{"compound": "P2S7", "space_group": "P-1", "system": "neutral S vacancy (site 1 of 7), 36-atom cell, P-rich", "method": "PET-OMat-S+D3(BJ) (machine-learned potential)", "defect formation energy [eV]": 1.3}
{"compound": "WMn3O6", "space_group": "R-3", "system": "Mo substitutional on W (MoW) (site 1 of 2), sublattice concentration 1/4", "method": "DFT (r2SCAN)", "remark": "not the ground state", "lattice constant a [Å]": 8.857, "lattice constant c [Å]": 10.41, "mean distance from the doped site to its 6 nearest neighbours [Å]": 1.939, "change in volume per atom [%]": -0.539}
{"compound": "Ni2RuW", "space_group": "I-4m2", "method": "DFT (PBEsol)", "remark": "without LO-TO splitting", "top optical phonon [cm-1]": 244}
{"compound": "Au5CuBi", "space_group": "P4/mmm", "system": "Ag substituting for Cu, 1 in 4", "method": "vdW-DF2", "density of states within about 0.4 eV of the Fermi level [states/eV per atom]": 0.347}
{"compound": "CuPtCo", "space_group": "P4mm", "system": "(110) face, film 5.7 angstroms in thickness", "method": "hybrid DFT (HSE06)", "density of states within about 0.2 eV of the Fermi level [states/eV per atom]": 0.313, "spin polarisation near the Fermi level [%]": -26.95, "largest spin moment on one atom [μB]": 2.439}
{"compound": "MnSc2S4", "space_group": "Fd-3m", "system": "neutral S vacancy (VS), 28-atom host supercell", "method": "DFT (PBEsol)", "remark": "not the ground state; doubtful: the cell isn't fully relaxed", "calculated widest gap near the Fermi level [eV]": 0.235, "calculated gap between filled and empty levels [eV]": 0.000}
{"compound": "Ni3Mg", "space_group": "P6_3/mmc", "system": "(10-10) face, film 8.9 angstroms in thickness", "method": "PBEsol+SOC", "remark": "doubtful: it includes the strain energy of another functional's geometry", "surface energy [J/m2]": 1.6}
{"compound": "Dion–Jacobson Nb2BiCsO7", "system": "P substitutional on O (PO) (site 4 of 4), sublattice concentration 1/28", "method": "rSCAN", "net spin moment of the cell [μB]": 1, "largest spin moment on one atom [μB]": 0.311}
{"compound": "ZrSSe", "space_group": "P2/m", "system": "neutral S-on-Se antisite, 24-atom cell, from the pure elements", "method": "r2SCAN+D3(BJ)", "defect formation energy [eV]": -0.5}
{"compound": "GaPd12Sb3", "space_group": "P4/mmm", "system": "neutral Pd on the Sb site (PdSb) (site 2 of 2), 32-atom host supercell", "method": "N12", "density of states within about 0.4 eV of the Fermi level [states/eV per atom]": 0.592}
{"compound": "AgMgSr", "space_group": "Pnma", "method": "DFT (PBEsol)", "calculated band gap [eV]": 0.0}
{"compound": "Ga3Nb3Ti7Sb3", "space_group": "P-62m", "method": "MS0", "density of states within about 0.4 eV of the Fermi level [states/eV per atom]": 0.770}
{"compound": "Sc2PtPd", "system": "(110) film, about 9 Å thick, with Ni for the outermost Pd", "method": "hybrid DFT (HSE06)", "work function [eV]": 3.6}
{"compound": "Mo3W2S6Se4", "space_group": "Cm", "system": "neutral Mo vacancy (VMo) (site 1 of 3), 30-atom supercell, referenced to the pure elements", "method": "PET-OMat-S+D3(BJ) (machine-learned potential)", "defect formation energy [eV]": 5.7}
{"compound": "trirutile-type Ta2NiO6", "system": "(100) face, film 9.5 angstroms in thickness", "method": "r2SCAN+rVV10", "net moment [μB/atom]": 0.2}
{"compound": "Hf3Rh2PdGaAl2", "space_group": "Amm2", "system": "(010) surface, 6.2 Å film", "method": "DFT (PBEsol)", "surface energy [J/m2]": 2.4}
{"compound": "NbTaCr2F12", "space_group": "I4/mmm", "method": "hybrid DFT (HSE06)", "net moment [μB/atom]": 0.2}
{"compound": "GaCu2Y3Mg3", "space_group": "P-62m", "method": "DFT (PBEsol)", "elastic constant C44 [GPa]": 49.45, "Poisson's ratio (Hill average)": 0.314, "longitudinal speed of sound in a polycrystal [km/s]": 4.622, "transverse speed of sound in a polycrystal [km/s]": 2.407, "elastic Debye temperature [K]": 289.6}
{"compound": "Ta3Sr4LiO12", "space_group": "Im-3m", "method": "HSE06+BSE", "binding energy of the lowest direct exciton [eV]": 0.915, "energy of the lowest bright exciton [eV]": 3.874, "refractive index at 589 nm with excitons": 2.130}
{"compound": "LaMgNO", "space_group": "Pca2_1", "system": "(100) face, film 8.5 angstroms in thickness", "method": "AM05", "calculated smallest direct gap [eV]": 1.858}
{"compound": "CrIn2ScO6", "space_group": "R3", "method": "PET-OMat-S (machine-learned potential)", "elastic constant C44 [GPa]": 76.21, "Poisson's ratio (Hill average)": 0.311, "longitudinal speed of sound in a polycrystal [km/s]": 6.681, "transverse speed of sound in a polycrystal [km/s]": 3.502, "elastic Debye temperature [K]": 508.0}
{"compound": "Ta2BaO6", "space_group": "P4/mmm", "system": "neutral Ta vacancy (VTa), 36-atom host supercell", "method": "rSCAN", "net spin moment of the cell [μB]": 4.926, "largest spin moment on one atom [μB]": 1.338}
{"compound": "SnGaAg2Sr", "space_group": "Imm2", "method": "vdW-DF3-opt2", "remark": "doubtful: it includes the strain energy of another functional's geometry", "energy of formation [eV/atom]": -0.4}
{"compound": "Bi2LuO4At", "space_group": "P4/mmm", "system": "Pb substitutional on Bi (PbBi), sublattice concentration 1/8", "method": "DFT (r2SCAN)", "lattice constant a [Å]": 3.875, "lattice constant c [Å]": 10.30, "mean distance from the doped site to its 4 nearest neighbours [Å]": 2.382, "change in volume per atom [%]": 3.786}
{"compound": "cubic ZnTe", "system": "(110) face, film 12.8 angstroms in thickness", "method": "DFT (r2SCAN)", "ionization energy [eV]": 5.4, "measured": "ionisation energy = 5.76 eV ((110) face)"}
{"compound": "Ga2Co3Gd", "space_group": "P6/mmm", "system": "neutral Gd vacancy (VGd) (6-fold site), 36-atom supercell, referenced to the pure elements", "method": "MACE-MPA-0 (machine-learned potential)", "defect formation energy [eV]": 3.5}
{"compound": "Cu2RuSc8", "space_group": "C2/m", "system": "(110) face, film 13.4 angstroms in thickness", "method": "HSEsol", "density of states within about 0.2 eV of the Fermi level [states/eV per atom]": 0.578}
{"compound": "Ti4Al8Mg4SO23", "space_group": "P1", "method": "hybrid DFT (HSE06)", "calculated widest gap near the Fermi level [eV]": 3.951, "calculated gap between filled and empty levels [eV]": 3.951}
{"compound": "TaNaN2", "space_group": "I-42d", "method": "DFT (PBEsol)", "bulk modulus [GPa]": 69}
{"compound": "Ga2ZnMgSr", "space_group": "I-4m2", "system": "(100) face, film 6.5 angstroms in thickness", "method": "r2SCAN+D3(BJ)-ATM", "work function [eV]": 3.6}
{"compound": "YBO2Se", "space_group": "Cmc21", "system": "(100) surface, 5.6 Å film", "method": "DFT (LDA)", "electron affinity [eV]": 2.5}
{"compound": "Zn2Cd3S2Te3", "space_group": "R3m", "system": "(11-20) face, film 8.5 angstroms in thickness", "method": "DFT (LDA)", "remark": "doubtful: it includes the strain energy of another functional's geometry", "surface energy [J/m2]": 0.3}